Calculated properties

We ran MACE-MPA-0+D3(BJ) (machine-learned potential) on a 2H-SiC(10$\bar{1}$0) slab (slab thickness 13.3 Å, H-passivated) and found that its E$_{surf}$ with the bulk solid and H$_2$ molecules as reference states is -0.073 J m-2. We ran LAK on a B$_4$N$_3$P(010) slab in Cm, No. 8 (thickness t = 6.8 Å) and found that its E$_{vac}$ − E$_{CBM}$ is 4.08 eV. We ran HSE06@PBE on a ferroelectric orthorhombic HfO$_2$(100) slab (thickness t = 5.2 Å) and found that its calculated minimum vertical band gap is 5.851 eV. In the lab, bulk HfO2 (phase not stated) shows a smallest direct gap of 5.9 eV. When hexagonal MoTe$_2$ is calculated with r2SCAN+rVV10, the calculated largest E$_g$ near the Fermi energy is 0.867 eV and the calculated energy of the lowest unoccupied state relative to the highest occupied state is 0.867 eV. When it is measured, the band gap is 0.88 eV (2H, 300 K, infrared measurement at ambient conditions). We ran DFT (r2SCAN) on a $\mathrm{Zn_{Al}}$ center (5-fold site) in Al$_2$O$_3$ in R3m, No. 160 (1 of 14 replaced) (remark: doubtful) and found that its total spin magnetic moment of the cell is 0.926 μ_B. We ran RPBE on Sc2TaNbO8 in Immm (remark: doubtful: it includes the strain energy of another functional's geometry) and found that its formation energy per atom is -2.91 eV atom⁻¹. When AlGaScN$_3$ in I4mm, No. 107 is calculated with DFT-PBE, the length of lattice vector a is 3.079 Å, the unit-cell parameter c is 12.73 Å, the density is 5.055 g/cc, the mean nearest-neighbor separation is 2.043 Å and the average distance from Ga to its 6 nearest neighbors is 2.162 Å. When a Cu$_3$Ni$_2$(10$\bar{1}$1) slab in R$\bar{3}$m, No. 166 (thickness t = 8.6 Å) is calculated with DFT (r2SCAN) (remark: doubtful: it includes the strain energy of another functional's geometry), the surface energy σ is 2.21 J m-2.